Relaxed structures from a DFT study of Au on Ga's site in GaAs (F-43m)

They can include metastable forms and reference structures, such as a clean host or a free molecule. Learned potentials proposed many of the starting structures, and made any amorphous part.

A periodic cell (As64AuGa63, atomic moments summing to 1.3 μB), relaxed in r2SCAN:
128
Lattice="-11.336 0 11.336 0 11.336 11.336 -11.336 11.336 0" pbc="T T T"
Ga -8.504 5.671 2.831
Ga -5.669 8.501 2.834
As -4.249 4.249 4.249
As -9.921 9.922 4.248
As -12.748 12.752 4.246
As -7.086 7.083 4.251
Ga -5.669 0.007 5.668
Ga -11.337 5.676 5.664
Ga -5.668 5.665 5.668
Ga -14.171 8.508 5.667
Ga -8.503 8.502 5.667
Ga -2.834 8.501 5.668
Ga -11.335 11.338 5.669
Ga -5.67 11.326 5.667
Ga -14.166 14.168 5.666
Ga -8.504 14.176 5.672
As -7.088 4.25 7.087
As -9.919 7.084 7.082
As -4.251 7.083 7.086
As -12.752 9.919 7.087
As -7.088 9.918 7.087
As -15.584 12.754 7.087
As -9.919 12.757 7.088
As -12.752 15.591 7.083
Ga -14.173 5.673 8.501
Ga -8.505 5.666 8.505
Ga -2.831 5.671 8.504
Ga -17.007 8.509 8.502
Ga -11.337 8.498 8.502
Ga -5.667 8.502 8.503
Ga -14.168 11.337 8.505
Ga -8.504 11.337 8.503
Ga -17.004 14.169 8.504
Ga -11.335 14.178 8.504
Ga -5.674 14.176 8.502
As -9.918 4.244 9.917
As -12.752 7.081 9.921
As -7.083 7.084 9.918
As -15.586 9.92 9.921
As -9.92 9.917 9.919
As -4.248 9.921 9.921
As -18.424 12.755 9.923
As -12.751 12.759 9.921
As -7.089 12.757 9.919
As -15.589 15.592 9.92
As -9.921 15.596 9.92
As -12.754 18.43 9.92
Au -11.349 0.031 11.342
Ga -17.009 5.675 11.334
Ga -11.337 5.656 11.335
Ga -5.666 5.674 11.337
Ga -14.171 8.498 11.336
Ga -8.504 8.498 11.336
Ga -17.004 11.338 11.338
Ga -11.337 11.337 11.335
Ga -5.668 11.338 11.334
Ga -19.831 14.176 11.347
Ga -14.169 14.178 11.337
Ga -8.504 14.178 11.335
Ga -11.337 17.016 11.336
Ga -14.17 19.84 11.346
As -9.922 7.08 12.749
As -7.087 9.92 12.749
As -9.922 12.759 12.75
As -4.246 12.753 12.747
As -12.754 4.242 12.753
As -15.59 7.083 12.753
As -18.423 9.921 12.753
As -12.753 9.917 12.751
As -21.214 12.786 12.785
As -15.585 12.757 12.752
As -18.41 15.6 12.757
As -12.753 15.596 12.752
As -7.083 15.591 12.752
As -15.592 18.421 12.756
As -9.92 18.43 12.754
As -12.779 21.229 12.777
Ga -14.167 5.664 14.166
Ga -8.502 5.671 14.171
Ga -11.337 8.498 14.168
Ga -5.668 8.508 14.169
Ga -19.829 11.342 14.179
Ga -14.17 11.337 14.168
Ga -8.506 11.337 14.165
Ga -22.658 14.172 14.172
Ga -17.001 14.176 14.168
Ga -11.337 14.178 14.168
Ga -5.666 14.168 14.166
Ga -14.171 17.011 14.168
Ga -11.345 19.842 14.169
Ga -14.169 22.662 14.168
As -12.754 7.083 15.588
As -15.586 9.918 15.585
As -9.923 9.92 15.584
As -18.41 12.764 15.598
As -12.754 12.757 15.582
As -7.088 12.754 15.583
As -21.251 15.598 15.596
As -15.589 15.594 15.586
As -9.921 15.592 15.588
As -18.423 18.428 15.587
As -12.758 18.422 15.59
As -15.595 21.258 15.594
Ga -11.335 5.674 17.007
Ga -8.504 8.508 17.006
Ga -11.339 11.339 17.003
Ga -14.17 14.176 16.997
Ga -8.505 14.169 17.003
Ga -17.005 17.011 17.002
As -12.753 9.922 18.422
As -15.601 12.764 18.407
As -9.924 12.755 18.423
As -18.422 15.595 18.42
As -12.76 15.601 18.408
As -21.254 18.425 18.419
As -15.59 18.428 18.421
As -18.417 21.26 18.416
Ga -14.181 11.343 19.827
Ga -11.348 14.178 19.829
Ga -19.84 17.012 19.838
Ga -22.666 19.845 19.842
Ga -19.84 22.668 19.839
As -12.788 12.787 21.211
As -15.599 15.6 21.249
As -21.235 21.242 21.234
As -18.422 18.425 21.252
Ga -14.175 14.173 22.657
Ga -19.843 19.846 22.666

A periodic cell (As64AuGa63, charge -2), relaxed in r2SCAN:
128
Lattice="-11.336 0 11.336 0 11.336 11.336 -11.336 11.336 0" pbc="T T T"
As -4.249 4.251 4.249
As -7.088 7.091 4.248
As -9.924 9.926 4.228
As -12.749 12.751 4.228
Ga -5.668 5.673 5.667
Ga -8.516 8.517 5.655
Ga -11.338 11.339 5.65
Ga -14.157 14.16 5.655
As -7.086 4.252 7.086
As -9.914 7.087 7.085
As -4.248 7.09 7.087
As -12.755 9.918 7.079
As -7.086 9.915 7.086
As -15.588 12.76 7.083
As -9.918 12.756 7.078
As -12.758 15.591 7.085
Ga -8.514 5.657 8.514
Ga -11.341 8.5 8.499
Ga -5.655 8.517 8.515
Ga -14.175 11.334 8.497
Ga -8.499 11.341 8.499
Ga -17.016 14.161 8.514
Ga -11.332 14.176 8.498
Ga -14.156 17.022 8.515
As -9.922 4.23 9.923
As -12.754 7.078 9.917
As -7.085 7.087 9.914
As -15.593 9.918 9.917
As -9.918 9.918 9.918
As -4.229 9.926 9.924
As -18.442 12.752 9.923
As -12.756 12.757 9.916
As -7.078 12.756 9.918
As -15.586 15.591 9.914
As -9.918 15.595 9.918
As -12.748 18.449 9.924
Au -11.335 0.033 11.333
Ga -11.335 5.651 11.336
Ga -14.173 8.499 11.332
Ga -8.499 8.5 11.341
Ga -17.021 11.339 11.334
Ga -11.336 11.339 11.336
Ga -5.651 11.338 11.338
Ga -14.174 14.176 11.34
Ga -8.498 14.176 11.332
Ga -17 17.01 11.341
Ga -11.336 17.025 11.336
Ga -19.846 14.162 11.385
Ga -14.155 19.856 11.387
As -12.748 4.229 12.749
As -18.443 9.927 12.747
As -4.228 12.751 12.75
As -18.405 15.603 12.746
As -15.595 18.414 12.75
As -9.925 18.448 12.748
As -15.587 7.087 12.757
As -9.917 7.079 12.755
As -12.753 9.918 12.754
As -7.078 9.918 12.756
As -21.232 12.774 12.772
As -15.593 12.755 12.754
As -9.916 12.756 12.755
As -12.754 15.595 12.754
As -7.086 15.591 12.758
As -12.758 21.248 12.759
Ga -14.157 5.657 14.157
Ga -17.017 8.517 14.156
Ga -11.332 8.499 14.173
Ga -14.172 11.341 14.173
Ga -8.497 11.334 14.175
Ga -19.849 11.385 14.159
Ga -22.623 14.16 14.158
Ga -17.011 14.177 14.175
Ga -11.34 14.176 14.174
Ga -5.656 14.16 14.157
Ga -19.832 16.995 14.176
Ga -14.176 17.012 14.176
Ga -8.516 17.022 14.156
Ga -16.995 19.834 14.178
Ga -11.387 19.856 14.155
Ga -14.153 22.622 14.153
As -12.757 7.086 15.587
As -15.586 9.915 15.586
As -9.916 9.918 15.593
As -18.408 12.75 15.599
As -12.753 12.755 15.594
As -7.083 12.76 15.588
As -21.262 15.602 15.601
As -15.586 15.586 15.588
As -9.914 15.591 15.585
As -18.422 18.422 15.586
As -12.75 18.414 15.595
As -15.596 21.264 15.596
Ga -14.156 8.517 17.016
Ga -17.004 11.341 17.003
Ga -11.334 11.338 17.022
Ga -19.833 14.177 16.996
Ga -14.174 14.177 17.013
Ga -8.514 14.161 17.016
Ga -22.666 17.01 17.008
Ga -17.004 17.004 17.004
Ga -11.341 17.01 17
Ga -19.831 19.835 17.013
Ga -14.178 19.834 16.996
Ga -17.004 22.668 17.004
As -12.748 9.926 18.443
As -15.6 12.749 18.408
As -9.922 12.752 18.443
As -18.421 15.587 18.421
As -12.745 15.603 18.406
As -21.258 18.415 18.413
As -15.586 18.421 18.422
As -18.411 21.265 18.412
Ga -14.16 11.384 19.849
Ga -16.995 14.177 19.833
Ga -11.383 14.161 19.848
Ga -19.832 17.013 19.832
Ga -14.175 16.994 19.833
Ga -17.012 19.834 19.831
Ga -22.622 19.857 19.853
Ga -19.853 22.624 19.854
As -12.774 12.775 21.232
As -21.247 21.248 21.247
As -15.601 15.602 21.263
As -18.413 18.415 21.258
Ga -14.159 14.16 22.624
Ga -19.853 19.856 22.622
Ga -17.008 17.01 22.666

A periodic cell (As64AuGa63, charge -1, atomic moments summing to 0.6 μB), relaxed in r2SCAN:
128
Lattice="-11.336 0 11.336 0 11.336 11.336 -11.336 11.336 0" pbc="T T T"
As -4.249 4.249 4.248
As -9.918 9.92 4.238
As -12.752 12.759 4.239
As -7.086 7.084 4.25
Ga -5.669 5.665 5.667
Ga -8.505 8.507 5.662
Ga -11.335 11.339 5.652
Ga -14.166 14.163 5.665
As -7.089 4.248 7.088
As -9.918 7.084 7.081
As -4.251 7.084 7.085
As -12.75 9.924 7.079
As -7.081 9.919 7.08
As -15.595 12.754 7.086
As -9.917 12.752 7.08
As -12.752 15.589 7.082
Ga -14.173 5.675 8.5
Ga -8.508 5.664 8.507
Ga -11.337 8.503 8.497
Ga -5.662 8.507 8.504
Ga -14.174 11.335 8.5
Ga -8.497 11.337 8.497
Ga -17.02 14.158 8.514
Ga -11.334 14.171 8.498
Ga -14.168 17.003 8.506
As -9.923 4.245 9.922
As -12.751 7.088 9.92
As -7.081 7.084 9.917
As -15.595 9.924 9.922
As -9.917 9.92 9.916
As -4.237 9.92 9.915
As -18.448 12.745 9.926
As -12.755 12.755 9.918
As -7.08 12.752 9.916
As -15.594 15.586 9.919
As -9.919 15.588 9.919
As -12.749 18.426 9.915
Au -11.312 0.012 11.313
Ga -11.339 5.661 11.339
Ga -14.176 8.503 11.335
Ga -8.497 8.503 11.336
Ga -17.022 11.337 11.342
Ga -11.337 11.337 11.336
Ga -5.65 11.339 11.333
Ga -14.176 14.171 11.339
Ga -8.498 14.171 11.333
Ga -17.003 17.007 11.341
Ga -11.338 17.01 11.337
Ga -14.151 19.849 11.349
Ga -19.854 14.163 11.364
As -18.445 9.918 12.747
As -7.078 9.924 12.749
As -9.916 18.426 12.748
As -12.757 4.248 12.757
As -15.596 7.088 12.753
As -9.921 7.088 12.75
As -12.756 9.921 12.755
As -21.258 12.79 12.793
As -15.592 12.753 12.755
As -9.919 12.755 12.754
As -4.238 12.758 12.751
As -18.416 15.596 12.757
As -12.755 15.587 12.753
As -7.082 15.589 12.752
As -15.584 18.421 12.751
As -12.772 21.258 12.773
Ga -14.167 5.672 14.166
Ga -8.5 5.675 14.173
Ga -17.016 8.512 14.164
Ga -11.336 8.503 14.175
Ga -14.176 11.337 14.175
Ga -8.5 11.335 14.172
Ga -19.848 11.364 14.16
Ga -22.646 14.186 14.178
Ga -17.005 14.175 14.173
Ga -11.34 14.171 14.175
Ga -5.665 14.163 14.165
Ga -14.171 17.007 14.17
Ga -8.507 17.003 14.167
Ga -16.995 19.844 14.17
Ga -11.349 19.848 14.152
Ga -14.163 22.653 14.163
As -12.754 7.088 15.594
As -15.592 9.918 15.591
As -9.922 9.924 15.592
As -18.416 12.758 15.59
As -12.756 12.753 15.59
As -7.086 12.754 15.593
As -21.251 15.606 15.6
As -15.587 15.591 15.586
As -9.92 15.585 15.592
As -18.416 18.427 15.582
As -12.752 18.421 15.584
As -15.592 21.263 15.592
Ga -14.165 8.512 17.013
Ga -17.004 11.344 17.003
Ga -11.342 11.337 17.019
Ga -19.836 14.176 17.001
Ga -14.173 14.175 17.003
Ga -8.514 14.158 17.018
Ga -22.663 17.009 17.007
Ga -17.003 17.009 17.003
Ga -11.341 17.007 17.002
Ga -19.834 19.839 17.007
Ga -14.171 19.844 16.995
Ga -17.006 22.662 17.005
As -12.749 9.918 18.441
As -9.927 12.745 18.445
As -15.591 12.757 18.414
As -18.418 15.586 18.418
As -12.758 15.596 18.414
As -21.251 18.411 18.41
As -15.583 18.427 18.416
As -18.414 21.257 18.413
Ga -14.159 11.364 19.846
Ga -17 14.175 19.835
Ga -19.835 17.005 19.834
Ga -22.632 19.833 19.84
Ga -17.009 19.839 19.833
Ga -19.851 22.626 19.849
Ga -11.364 14.164 19.851
As -21.236 21.216 21.233
As -12.792 12.79 21.256
As -15.6 15.606 21.25
As -18.412 18.411 21.25
Ga -14.177 14.185 22.645
Ga -19.843 19.833 22.63
Ga -17.008 17.009 22.661

A periodic cell (As27AuGa26, charge +1, net moment 1 μB), relaxed in HSE06:
54
Lattice="-8.502 0 8.502 0 8.502 8.502 -8.502 8.502 0" pbc="T T T"
Ga -5.656 5.678 0.026
Ga -2.821 0.065 2.823
Ga -5.663 2.835 2.83
Ga -2.821 5.641 2.824
Ga -8.47 5.674 2.848
Ga -5.621 8.488 2.877
As -4.246 4.236 4.248
As -7.066 7.075 4.27
As -9.896 9.916 4.266
Ga -5.674 0.065 5.669
Ga -2.829 2.84 5.667
Ga -5.667 5.641 5.675
Ga -11.326 5.68 5.673
Ga -8.488 8.493 5.678
As -7.094 4.219 7.087
As -9.906 7.078 7.091
As -4.261 7.081 7.071
As -12.735 9.914 7.1
As -7.078 9.921 7.084
As -9.912 12.747 7.084
Au -8.506 0.099 8.493
Ga -8.498 5.652 8.499
Ga -2.831 5.686 8.468
Ga -11.321 8.493 8.509
Ga -5.672 8.494 8.492
Ga -14.17 11.329 8.503
Ga -8.495 11.337 8.5
As -9.907 4.218 9.905
As -12.73 7.075 9.929
As -7.09 7.079 9.907
As -9.914 9.923 9.915
As -4.255 9.918 9.895
As -7.079 12.746 9.918
As -12.748 12.754 9.923
As -9.911 15.546 9.939
As -15.511 9.869 9.997
Ga -5.671 5.682 11.324
Ga -8.506 8.495 11.321
Ga -16.99 11.332 11.335
Ga -11.329 11.339 11.331
As -9.926 7.08 12.732
As -7.103 9.92 12.737
As -9.924 12.761 12.745
As -12.747 15.588 12.75
As -12.749 9.932 12.751
As -15.573 12.755 12.752
Ga -11.366 8.499 14.129
Ga -8.526 5.682 14.158
Ga -14.166 11.34 14.172
Ga -8.526 11.336 14.16
As -9.982 9.886 15.504
As -12.75 12.758 15.579
As -15.569 15.549 15.579
Ga -11.33 11.33 16.977

A periodic cell (As27AuGa26, net moment 2 μB), relaxed in HSE06:
54
Lattice="-8.502 0 8.502 0 8.502 8.502 -8.502 8.502 0" pbc="T T T"
Ga -2.837 0.034 2.837
Ga -2.819 5.64 2.822
Ga -8.497 5.687 2.838
Ga -8.481 11.317 2.836
Ga -5.625 8.485 2.879
As -4.25 4.245 4.251
As -7.074 7.077 4.269
As -9.911 9.923 4.263
Ga -2.87 8.494 5.631
Ga -5.667 0.035 5.663
Ga -5.679 5.64 5.683
Ga -11.334 5.666 5.671
Ga -8.498 8.496 5.675
Ga -11.33 11.347 5.675
Ga -5.668 11.341 5.671
As -7.096 4.21 7.091
As -9.912 7.076 7.092
As -4.264 7.08 7.077
As -12.743 9.923 7.093
As -7.086 9.924 7.089
As -9.914 12.77 7.089
Au -8.508 0.141 8.498
Ga -8.502 5.643 8.502
Ga -14.17 5.689 8.509
Ga -2.828 5.695 8.493
Ga -11.33 8.496 8.506
Ga -5.672 8.497 8.501
Ga -14.172 11.316 8.52
Ga -8.5 11.349 8.504
As -9.911 4.21 9.909
As -12.736 7.077 9.93
As -7.092 7.077 9.912
As -9.916 9.924 9.917
As -4.256 9.925 9.909
As -12.747 12.759 9.918
As -7.085 12.77 9.92
As -9.924 15.586 9.943
As -15.502 9.884 10.009
Ga -5.672 5.668 11.331
Ga -8.504 8.497 11.33
Ga -11.333 11.341 11.335
Ga -5.673 11.343 11.329
As -9.927 7.081 12.739
As -7.094 9.926 12.745
As -9.919 12.763 12.746
As -12.752 9.933 12.754
As -15.586 12.76 12.76
As -12.753 15.586 12.754
Ga -8.508 5.693 14.172
Ga -8.537 11.32 14.164
As -10 9.899 15.498
As -12.76 12.762 15.589
As -15.568 15.587 15.578
Ga -11.337 11.318 16.971

A periodic cell (As27AuGa26, charge -1, net moment 1 μB), relaxed in HSE06:
54
Lattice="-8.502 0 8.502 0 8.502 8.502 -8.502 8.502 0" pbc="T T T"
Ga -11.298 8.497 2.802
As -4.247 4.243 4.247
As -7.076 7.08 4.238
As -9.9 9.92 4.237
Ga -11.335 5.67 5.664
Ga -5.668 5.668 5.669
Ga -8.492 8.496 5.656
Ga -11.337 11.32 5.661
As -7.08 4.238 7.084
As -9.913 7.086 7.085
As -4.233 7.08 7.078
As -12.764 9.918 7.095
As -7.074 9.917 7.077
As -9.921 12.738 7.077
Au -8.496 0.06 8.5
Ga -8.498 5.658 8.499
Ga -11.344 8.497 8.504
Ga -5.653 8.495 8.493
Ga -14.171 11.345 8.543
Ga -8.499 11.332 8.498
Ga -11.325 14.164 8.509
As -9.912 4.236 9.915
As -12.762 7.081 9.92
As -7.082 7.086 9.915
As -9.922 9.917 9.922
As -4.23 9.916 9.903
As -7.076 12.74 9.921
As -12.747 12.761 9.924
As -9.901 15.525 9.913
As -15.548 9.942 9.957
Ga -11.329 5.667 11.325
Ga -14.172 8.537 11.329
Ga -8.505 8.496 11.341
Ga -16.955 11.347 11.331
Ga -11.344 11.338 11.347
Ga -5.66 11.32 11.332
Ga -14.162 14.176 11.337
Ga -8.508 14.16 11.333
As -9.92 7.079 12.759
As -12.747 9.905 12.752
As -7.092 9.918 12.76
As -15.574 12.761 12.754
As -9.919 12.759 12.752
As -12.747 15.6 12.753
Ga -11.324 8.537 14.172
Ga -14.152 11.337 14.156
Ga -8.538 11.343 14.17
Ga -16.993 14.161 14.168
Ga -14.2 17 14.197
As -9.943 9.939 15.544
As -12.747 12.758 15.582
As -15.594 15.525 15.589
Ga -11.321 11.338 16.956
Ga -14.172 14.163 16.99

A periodic cell (As27AuGa26, charge +1, net moment 1 μB), relaxed in DD-RSH-CAM:
54
Lattice="-8.502 0 8.502 0 8.502 8.502 -8.502 8.502 0" pbc="T T T"
Ga -5.657 5.68 0.026
Ga -2.821 0.065 2.824
Ga -5.663 2.834 2.829
Ga -2.82 5.639 2.824
Ga -8.47 5.676 2.846
Ga -5.622 8.488 2.876
As -4.246 4.235 4.248
As -7.066 7.074 4.271
As -9.896 9.917 4.266
Ga -5.674 0.065 5.669
Ga -2.829 2.839 5.667
Ga -5.668 5.639 5.676
Ga -11.326 5.681 5.673
Ga -8.487 8.493 5.677
As -7.095 4.217 7.087
As -9.906 7.078 7.091
As -4.262 7.08 7.07
As -12.735 9.915 7.1
As -7.079 9.921 7.084
As -9.912 12.747 7.084
Au -8.505 0.091 8.495
Ga -8.498 5.651 8.499
Ga -2.831 5.687 8.469
Ga -11.322 8.493 8.509
Ga -5.672 8.494 8.492
Ga -14.172 11.327 8.505
Ga -8.495 11.338 8.5
As -9.906 4.216 9.904
As -12.73 7.075 9.929
As -7.09 7.079 9.906
As -9.914 9.922 9.915
As -4.255 9.919 9.894
As -7.079 12.746 9.919
As -12.749 12.755 9.921
As -9.915 15.547 9.942
As -15.51 9.87 9.997
Ga -5.671 5.683 11.324
Ga -8.506 8.495 11.322
Ga -16.988 11.33 11.333
Ga -11.329 11.34 11.33
As -9.927 7.079 12.732
As -7.104 9.922 12.738
As -9.924 12.762 12.745
As -12.748 15.59 12.75
As -12.749 9.934 12.751
As -15.574 12.756 12.752
Ga -11.365 8.5 14.131
Ga -8.525 5.683 14.159
Ga -14.167 11.341 14.172
Ga -8.529 11.334 14.162
As -9.98 9.884 15.507
As -12.75 12.759 15.58
As -15.565 15.549 15.574
Ga -11.328 11.328 16.975

A periodic cell (As27AuGa26, net moment 2 μB), relaxed in DD-RSH-CAM:
54
Lattice="-8.502 0 8.502 0 8.502 8.502 -8.502 8.502 0" pbc="T T T"
Ga -2.837 0.035 2.837
Ga -2.818 5.638 2.822
Ga -8.497 5.688 2.837
Ga -8.481 11.317 2.835
Ga -5.624 8.484 2.879
As -4.25 4.245 4.251
As -7.074 7.076 4.27
As -9.911 9.924 4.263
Ga -2.87 8.493 5.631
Ga -5.667 0.035 5.663
Ga -2.828 2.846 5.675
Ga -5.68 5.638 5.684
Ga -11.333 5.666 5.672
Ga -8.498 8.496 5.675
Ga -5.669 11.341 5.672
As -7.097 4.209 7.091
As -9.912 7.077 7.092
As -4.265 7.08 7.076
As -12.742 9.923 7.093
As -7.086 9.924 7.09
As -9.914 12.77 7.089
Au -8.507 0.139 8.499
Ga -8.502 5.642 8.502
Ga -14.171 5.69 8.509
Ga -2.827 5.696 8.493
Ga -11.33 8.496 8.506
Ga -5.672 8.497 8.501
Ga -14.173 11.315 8.52
Ga -8.5 11.349 8.504
As -9.911 4.209 9.908
As -12.735 7.076 9.93
As -7.092 7.077 9.911
As -9.915 9.924 9.916
As -4.256 9.926 9.909
As -12.747 12.759 9.916
As -7.086 12.771 9.919
As -9.925 15.586 9.944
As -15.501 9.885 10.011
Ga -5.672 5.668 11.331
Ga -8.504 8.497 11.331
Ga -11.332 11.341 11.334
Ga -5.673 11.343 11.329
As -9.927 7.08 12.738
As -7.095 9.927 12.745
As -9.918 12.763 12.745
As -12.752 9.935 12.754
As -15.588 12.761 12.76
As -12.753 15.586 12.753
Ga -8.508 5.694 14.172
Ga -8.538 11.318 14.166
As -10 9.898 15.498
As -12.76 12.762 15.59
As -15.567 15.587 15.576
Ga -11.336 11.316 16.97

A periodic cell (As27AuGa26, charge -1, net moment 1 μB), relaxed in DD-RSH-CAM:
54
Lattice="-8.502 0 8.502 0 8.502 8.502 -8.502 8.502 0" pbc="T T T"
Ga -11.29 8.498 2.794
As -4.247 4.248 4.247
As -7.073 7.082 4.234
As -9.9 9.922 4.234
Ga -5.669 5.669 5.672
Ga -8.492 8.495 5.654
Ga -11.339 11.316 5.66
As -7.079 4.234 7.082
As -9.912 7.086 7.086
As -4.229 7.082 7.075
As -12.768 9.921 7.097
As -7.075 9.916 7.078
As -9.923 12.739 7.074
Au -8.497 0.059 8.499
Ga -8.497 5.653 8.499
Ga -11.345 8.495 8.504
Ga -5.65 8.495 8.494
Ga -14.178 11.338 8.547
Ga -8.498 11.333 8.498
Ga -11.323 14.165 8.506
As -9.914 4.234 9.916
As -12.766 7.083 9.922
As -7.082 7.086 9.914
As -9.92 9.916 9.921
As -4.227 9.92 9.902
As -7.073 12.74 9.923
As -12.746 12.762 9.919
As -9.894 15.527 9.905
As -15.556 9.936 9.951
Ga -11.327 5.669 11.323
Ga -14.176 8.541 11.325
Ga -8.503 8.495 11.344
Ga -16.953 11.341 11.325
Ga -11.342 11.337 11.347
Ga -5.658 11.316 11.335
Ga -14.161 14.176 11.337
Ga -8.505 14.161 11.331
As -9.922 7.081 12.763
As -12.747 9.904 12.752
As -7.093 9.922 12.764
As -15.578 12.761 12.752
As -9.915 12.76 12.751
As -12.746 15.61 12.752
Ga -11.32 8.541 14.175
Ga -14.152 11.337 14.157
Ga -8.543 11.337 14.177
Ga -16.994 14.162 14.169
Ga -11.335 14.171 14.165
Ga -14.207 17 14.204
As -9.938 9.934 15.551
As -12.748 12.759 15.586
As -15.602 15.527 15.596
Ga -11.316 11.334 16.953
Ga -14.174 14.164 16.992

A periodic cell (As27AuGa26, charge +2), relaxed in HSE06:
54
Lattice="-8.502 0 8.502 0 8.502 8.502 -8.502 8.502 0" pbc="T T T"
Ga -2.828 5.609 2.817
Ga -8.485 5.703 2.839
Ga -8.517 11.298 2.837
Ga -2.881 0.088 2.859
Ga -5.586 8.435 2.917
As -4.262 4.224 4.242
As -7.08 7.062 4.286
As -9.918 9.908 4.284
Ga -5.645 0.087 5.622
Ga -2.92 8.449 5.584
Ga -2.831 2.862 5.671
Ga -5.688 5.609 5.674
Ga -11.332 5.668 5.674
Ga -8.503 8.487 5.687
Ga -5.693 11.334 5.676
As -7.114 4.186 7.089
As -9.914 7.06 7.09
As -4.306 7.072 7.066
As -12.721 9.907 7.087
As -7.106 9.921 7.087
As -9.916 12.771 7.087
Au -8.511 0.137 8.495
Ga -8.512 5.631 8.493
Ga -14.169 5.705 8.526
Ga -2.849 5.711 8.451
Ga -11.317 8.487 8.502
Ga -5.708 8.491 8.49
Ga -14.173 11.296 8.478
Ga -2.853 11.301 8.491
Ga -8.509 11.353 8.497
As -9.912 4.186 9.895
As -12.716 7.062 9.926
As -7.111 7.06 9.896
As -9.918 9.921 9.9
As -4.296 9.913 9.896
As -12.759 12.743 9.917
As -7.103 12.777 9.903
As -15.478 9.8 10.036
As -9.96 15.609 9.955
Ga -5.694 5.671 11.31
Ga -8.516 8.492 11.299
Ga -11.329 11.334 11.312
Ga -5.693 11.361 11.313
As -9.939 7.072 12.702
As -12.759 9.949 12.747
As -7.109 9.914 12.71
As -9.937 12.748 12.736
As -12.762 15.553 12.744
As -15.589 12.746 12.751
Ga -8.524 11.303 14.148
Ga -8.546 5.709 14.152
As -10.034 9.815 15.467
As -15.554 15.608 15.546
As -12.767 12.745 15.571

A periodic cell (As27AuGa26, charge +1, atomic moments summing to 0.6 μB), relaxed in HSE06:
54
Lattice="-8.502 0 8.502 0 8.502 8.502 -8.502 8.502 0" pbc="T T T"
Ga -5.656 5.678 0.026
Ga -2.82 0.065 2.823
Ga -5.663 2.835 2.829
Ga -2.821 5.642 2.825
Ga -8.47 5.674 2.848
Ga -5.623 8.489 2.875
As -4.246 4.235 4.248
As -7.066 7.075 4.27
As -9.896 9.916 4.266
Ga -5.675 0.065 5.669
Ga -2.829 2.84 5.667
Ga -5.667 5.641 5.676
Ga -11.326 5.68 5.672
Ga -8.488 8.492 5.678
As -7.094 4.219 7.087
As -9.907 7.077 7.091
As -4.261 7.081 7.071
As -12.734 9.914 7.1
As -7.079 9.921 7.083
As -9.912 12.747 7.084
Au -8.506 0.1 8.493
Ga -8.498 5.652 8.499
Ga -2.831 5.687 8.469
Ga -11.321 8.493 8.509
Ga -5.674 8.494 8.492
Ga -14.169 11.329 8.503
Ga -8.495 11.337 8.5
As -9.907 4.218 9.905
As -12.731 7.076 9.929
As -7.09 7.078 9.907
As -9.915 9.923 9.915
As -4.255 9.917 9.894
As -7.079 12.746 9.918
As -12.748 12.754 9.923
As -9.911 15.546 9.939
As -15.511 9.87 9.996
Ga -5.671 5.682 11.324
Ga -8.506 8.495 11.321
Ga -16.991 11.332 11.335
Ga -11.329 11.339 11.332
As -9.925 7.079 12.733
As -7.103 9.92 12.737
As -9.924 12.76 12.745
As -12.748 15.588 12.75
As -12.748 9.931 12.751
As -15.573 12.755 12.752
Ga -11.365 8.5 14.13
Ga -8.525 5.681 14.158
Ga -14.166 11.339 14.172
Ga -8.526 11.336 14.161
As -9.981 9.886 15.505
As -12.75 12.758 15.578
As -15.569 15.548 15.578
Ga -11.33 11.33 16.978

A periodic cell (As27AuGa26, atomic moments summing to 1.2 μB), relaxed in HSE06 with forces of up to 0.11 eV/Å left:
54
Lattice="-8.502 0 8.502 0 8.502 8.502 -8.502 8.502 0" pbc="T T T"
Ga -2.843 0.032 2.845
Ga -5.672 2.846 2.828
Ga -2.821 5.644 2.823
Ga -8.501 5.686 2.841
Ga -8.485 11.32 2.841
Ga -5.623 8.49 2.879
As -4.25 4.247 4.252
As -7.075 7.078 4.269
As -9.913 9.92 4.268
Ga -2.871 8.497 5.63
Ga -5.66 0.032 5.656
Ga -2.829 2.849 5.674
Ga -5.678 5.644 5.681
Ga -11.333 5.667 5.671
Ga -8.497 8.498 5.676
As -7.096 4.213 7.091
As -9.914 7.077 7.091
As -4.263 7.08 7.078
As -12.74 9.919 7.091
As -7.085 9.924 7.089
As -9.914 12.768 7.089
Au -8.508 0.124 8.498
Ga -8.503 5.648 8.501
Ga -14.168 5.688 8.505
Ga -2.829 5.693 8.497
Ga -11.33 8.498 8.506
Ga -5.674 8.498 8.499
Ga -14.167 11.319 8.516
Ga -8.5 11.349 8.504
As -9.911 4.213 9.91
As -12.737 7.078 9.928
As -7.091 7.077 9.912
As -9.917 9.925 9.917
As -4.261 9.92 9.913
As -12.749 12.757 9.924
As -7.086 12.769 9.919
As -15.5 9.891 10.011
As -9.933 15.584 9.952
Ga -5.673 5.67 11.33
Ga -8.506 8.498 11.328
Ga -11.335 11.34 11.336
As -9.926 7.08 12.739
As -7.091 9.921 12.739
As -9.924 12.759 12.747
As -12.751 9.932 12.754
As -15.581 12.757 12.758
As -12.753 15.578 12.753
Ga -8.504 5.692 14.17
Ga -14.17 11.34 14.172
Ga -8.531 11.321 14.157
As -10.001 9.905 15.498
As -12.757 12.758 15.584
As -15.558 15.585 15.569
Ga -11.343 11.32 16.977
